DFT results

crystal	space group	system	measured	theory	remark	mean atomic volume [Å3/atom]
Cd6S2Se3Te	Cm, No. 8	-1.6% (001) biaxial strain	-	Stillinger-Weber (force field)	-	27
bismuth telluride (Bi2Te3)	R-3m, No. 166	at a pressure of 3 GPa	Bi2Te3 (R-3m) at ambient pressure: volume = 33.87 Å³/atom (diffraction)	MS-B86bl	-	31
strontium cadmium oxide (Sr3CdO4)	Pm-3m, No. 221	-	-	DFT-LDA	-	15
lanthanum nickel oxide (La2NiO4)	I4/mmm, No. 139	+4.5% uniaxial deformation along [001]	unstrained La2NiO4 (I4/mmm): volume = 13.52 Å³/atom (diffraction)	r2SCAN meta-GGA	not the ground state	14
HfVSb	I4/mmm	+1% biaxial strain in the (110) plane	-	PET-OMat-S (machine-learned potential)	-	20
Y5Si3	P63/mcm	-	-	SevenNet-0 (machine-learned potential)	-	25
cesium copper zinc selenide (CsCuZnSe2)	Cmme, No. 67	-	-	r2SCAN meta-GGA	-	28
L10 NbIr	-	-2% uniaxial deformation along [001]	unstrained NbIr (P4/mmm): volume = 15.65 Å³/atom (diffraction)	DFT (PBEsol)	-	15